Cd2Hg2SeS2Te (Pm) / PBEsol / polycrystalline shear wave velocity 1.460 km s⁻¹ / θD from elastic constants 161.4 K
lanthanum copper oxysulfide (P4/nmm), under 5 GPa / SevenNet-0+D3(BJ) (machine-learned potential) / volume per atom 15 Å³/atom; vs observed: LaCuOS (P4/nmm) at ambient pressure: volume = 17.00 Å³/atom (diffraction)
wurtzite gallium(III) nitride (P6_3mc), biaxially strained by +2% in the (10-10) plane / PBEsol / static dielectric constant ε0 11; vs observed: unstrained GaN (2H, P63mc): static permittivity = 8.9
NbAg4 (I4/m) / r2SCAN / mass per unit volume 10.09 g/cc / mean NN distance 2.860 Å / unit-cell parameter a 6.415 Å / cell parameter along the c axis 4.193 Å / mean Ag–neighbor distance (12 nearest neighbors) 2.902 Å
In2Ga2AlSb5 (Imm2) / PBEsol / polycrystalline shear modulus in the Voigt-Reuss-Hill approximation 25.74 GPa / aggregate Young's modulus Y (VRH) 65.45 GPa / ν (Hill average) 0.271 / empirically estimated Vickers hardness 3.887 GPa / longitudinal wave velocity of the polycrystalline aggregate 3.903 km s⁻¹ / polycrystalline shear wave velocity 2.187 km s⁻¹
HfMoGaC (P-3m1) / r2SCAN / volume per atom 15 Å³/atom
Sc4SiGeS2 (I-4m2) / PBEsol / density of electronic states g(E) within roughly 0.2 eV on either side of the Fermi level 0.226 states/eV per atom / polycrystalline shear modulus in the Voigt-Reuss-Hill approximation 54.84 GPa / aggregate Young's modulus Y (VRH) 137.5 GPa / C11 218.9 GPa / C12 31.75 GPa / C13 28.47 GPa
LiScNiSi (F-43m) / DD-RSH-CAM / computed direct band gap 1.110 eV